{"formula": "magnesium silver antimonide", "sg": "F-43m, no. 216", "case": "external pressure of 6 GPa", "xc": "PBEsol", "D(E) averaged from about 0.2 eV below to about 0.2 eV above EF [states/eV per atom]": 0.143, "arithmetic mean of the Voigt and Reuss shear moduli [GPa]": 25.96, "E_VRH [GPa]": 71.37, "stiffness matrix element C11 [GPa]": 113.3, "stiffness matrix element C12 [GPa]": 85.87, "stiffness matrix element C44 [GPa]": 39.74, "observed": "MgAgSb (I-4c2): Young's modulus = 55 GPa (polycrystal, nanostructure, indentation)"}
{"formula": "NiAg3", "sg": "P-6m2, no. 187", "xc": "PET-OMat-S (machine-learned potential)", "wavenumber of the lowest-lying optical phonon at the Brillouin zone centre (negative if imaginary) [1/cm]": 50.04}
{"formula": "AgAuI2", "sg": "I4/mcm, no. 140", "case": "in the unit cell of AgTlI2", "xc": "r2SCAN", "D(E) averaged from about 0.2 eV below to about 0.2 eV above EF [states/eV per atom]": 0.775}
{"formula": "Ta2Mo2CN", "sg": "I-4m2, no. 119", "xc": "r2SCAN", "stiffness matrix element C33 [GPa]": 450.5, "stiffness matrix element C44 [GPa]": 135.0, "direction-averaged Drude plasma frequency [eV]": 4.448, "intraband plasma frequency ωp (E ∥ ab) [eV]": 4.391, "Drude plasma frequency for light polarized along c [eV]": 4.561, "directionally averaged resistivity–mean free path product [10⁻¹⁶ Ω m²]": 12.00}
{"formula": "Nowotny–Juza lithium zinc phosphide", "xc": "PBEsol", "computed electronic band gap [eV]": 1.15, "observed": "band gap = 2.04 eV (optical measurement at room temperature)"}
{"formula": "ZnOsO4", "sg": "P2/c, no. 13", "xc": "MACE-MPA-0 (machine-learned potential)", "volume per atom [A^3/atom]": 11.3}
{"formula": "diyttrium carbide", "sg": "R-3m, no. 166", "case": "-3% uniaxial deformation along [0001]", "xc": "r2SCAN", "remark": "without LO-TO splitting", "highest optical phonon frequency at Γ [1/cm]": 400}
{"formula": "AlB2-type titanium diboride", "case": "(0001) plane strained biaxially by +1%", "xc": "PBEsol", "computed electronic band gap [eV]": 0.00, "observed": "unstrained TiB2 (P6/mmm): band gap = 0 eV (a metal, no gap)"}
{"formula": "InAu2Sb", "sg": "P-6m2, no. 187", "xc": "r2SCAN", "room-temperature resistivity [μΩ cm]": 16.2}
{"formula": "NbRu2Al", "sg": "P4/mmm, no. 123", "xc": "PBEsol", "compression modulus [GPa]": 241}
{"formula": "3C-silicon carbide", "sg": "F-43m, no. 216", "case": "sheared by +1.8% between the [001] and [110] axes", "xc": "PBE", "computed electronic band gap [eV]": 1.26, "observed": "unstrained SiC (F-43m): band gap = 2.3 eV"}
{"formula": "3R-CaGe2", "sg": "R-3m", "xc": "r2SCAN", "remark": "doubtful", "ρph(300 K) in the ab plane [μΩ cm]": 68.49, "phonon-limited electrical resistivity ρc at 300 K [μΩ cm]": 37.91, "electron-phonon coupling strength λ": 0.130, "mean free path le of conduction electrons at 300 K [nm]": 15.43}